How well do first-principles methods describe La2Ni3 (Cmce)?

Volume: calculated: PBEsol 18.28 Å³/atom; PET-OMat-S (machine-learned potential) 19.22 Å³/atom; r2SCAN 18.95 Å³/atom; r²SCAN+rVV10 18.64 Å³/atom; MACE-MPA-0 (machine-learned potential) 19.39 Å³/atom; LDA 17.9 Å³/atom | expt.: 19.68 Å³/atom (diffraction)